DFT results

We ran PBEsol on a film with its surfaces parallel to the (110) planes of ordered Ta$_{0.5}$Nb$_{0.5}$Tc (thickness ≈ 9 Å, Zr substituted for the outermost Ta) and found that its density of states within about 0.2 eV of the Fermi energy is 0.949 states/eV per atom.
When the vanadium gallium antimonide VGaSb [P3$_1$12] is calculated with PBEsol, the V/N is 16.6 Å^3/atom.
We ran r²SCAN+rVV10 on Ta2WNbMo2C3N3 [Cm] and found that its density of states within about 0.4 eV of the Fermi energy is 0.245 states/eV per atom.
When CuGaAsBr(11$\bar{2}$0) [R3m] (d$_{slab}$ = 6.1 Å) is calculated with PBE, the surface energy is 0.31 J/m².
We ran PBE on ordered InP$_{0.2}$As$_{0.8}$(11$\bar{2}$0) [R3m] (d$_{slab}$ = 4.3 Å) and found that its computed bandgap is 1.57 eV.
We ran vdW-DF-cx on ordered Ge$_{0.5}$Si$_{0.5}$O$_2$ [C222$_1$] (remark: doubtful: it includes the strain energy of another functional's geometry) and found that its ΔE$_f$ is -2.06 eV per atom.
When ordered Mg$_{0.6}$Zn$_{0.4}$O(100) [C2/m] (d$_{slab}$ = 4.4 Å) is calculated with PBE+D3(BJ), the electron work function is 5.27 eV.
When an atomically thin sheet of α-stannous oxide (N = 5 layers) is calculated with LDA (remark: doubtful), the electron work function is 4.24 eV. As measured, SnO (P4/nmm) has a work function of 5.2 eV (film).
When an atomically thin sheet of Cr$_3$CoS$_4$Br$_4$ is calculated with r²SCAN, the E$_{vac}$ − E$_{CBM}$ is 5.88 eV.
When Na2MnCl4 [Pbam] is calculated with HSE06, the maximum spin magnetic moment on a single atom is 4.489 μB.
We ran r²SCAN+D3(BJ) on an atomically thin sheet of Hf$_3$S$_5$Se [R3] (N = 2 layers) and found that its computed bandgap is 1.45 eV. When bulk Hf3S5Se (alloy, P-3m1) is measured, the band gap is 1.73 eV (300 K, optical absorption edge).
We ran PBEsol on iron monoboride [Cmcm] and found that its a-axis lattice constant is 2.839 Å, its cell parameter along the b axis is 7.398 Å, its unit-cell edge length c is 2.952 Å, its ρ is 7.141 g/cm³, its average nearest-neighbor distance ⟨d$_{NN}$⟩ is 1.964 Å and its minimum nearest-neighbour distance is 1.817 Å. Experimentally, it has a = 2.951, b = 7.564, c = 2.953 Å (powder, X-ray diffraction, on the paper's own axes). Experimentally, FeB (Pnma) has a density of 6.75 g/cm³.
When a neutral phosphorus-site vacancy (site 4 of 4) in Ga$_5$AlP$_4$As$_2$ [P3m1] (calculated in a cell of 36 atoms) is calculated with PBEsol (remark: doubtful), the M$_{tot}$ per cell is 0.250 μB and the maximum spin magnetic moment on a single atom is 0.028 μB.
When the (11-20) surface of HgZnSSe [P3m1] (8.1 Å film) is calculated with PBEsol, the average nearest-neighbor distance ⟨d$_{NN}$⟩ is 2.391 Å, the distance between the top and bottom atomic planes of the slab is 7.020 Å and the minimum nearest-neighbour distance is 2.250 Å.
We ran r²SCAN on NbWSe$_2$Te$_2$ [P3m1] (remark: doubtful: the average over energy may be far from the value at the Fermi level itself, and can even change the other way) and found that its density of states within about 0.4 eV of the Fermi energy is 0.421 states/eV per atom.
We ran PBE on orthorhombic platinum silicide(100) (d$_{slab}$ = 5.6 Å) and found that its electron work function is 5.03 eV. As measured, PtSi (Pnma) has a work function of 5.4 eV (300 K).
When the (001) surface of molybdenum cobalt boride MoCo$_2$B$_4$ [Immm] (d$_{slab}$ = 18.5 Å) is calculated with LDA, the density of states within about 0.2 eV of the Fermi energy is 0.346 states/eV per atom.
When rock-salt tantalum monocarbide(001) [Fm$\bar{3}$m] (d$_{slab}$ = 8.9 Å) is calculated with PBE (remark: doubtful: it includes the strain energy of another functional's geometry), the surface energy is 1.52 J/m². When TaC (phase not stated) is measured, the mean surface energy is 1.29 J/m² (1373 K).
We ran PBEsol on Li3Pb [Fm-3m] and found that its a-axis lattice constant is 6.609 Å. As measured, Li3Pb (Fm-3m) has a = 6.687 Å (β-Li3Bi type, X-ray diffraction).
When osmium diantimonide(100) [Pnnm] (d$_{slab}$ = 8.9 Å) is calculated with PBEsol, the surface energy is 2.06 J/m².
When ordered In$_{0.5}$Ga$_{0.5}$Sb(11$\bar{2}$0) [P3m1] (d$_{slab}$ = 8.9 Å) is calculated with r²SCAN+D3(BJ) (remark: doubtful: it includes the strain energy of another functional's geometry), the surface energy is 0.50 J/m².
We ran SevenNet-l3i5 (machine-learned potential) on germanium at the aluminum position in AlCu intermetallic [P$\bar{6}$m2] (1/18 substitution) and found that its ΔE$_{sub}$ is 0.65 eV.
We ran LDA on a neutral cadmium-site vacancy (4-fold site) in Cd$_2$PI [P3m1] (36-atom supercell, elemental reference states) (remark: doubtful: it includes the strain energy of another functional's geometry) and found that its formation energy is 1.08 eV.
When NiTeSe(11$\bar{2}$0) [P3m1] (d$_{slab}$ = 5.5 Å) is calculated with r²SCAN+rVV10, the computed bandgap is 0.00 eV.